Calculated properties

PBEsol gives NaCl-type lanthanum phosphide a V/N of 26.7 Å³ per atom. Measurements on it find a volume of 27.18 Å³/atom (diffraction).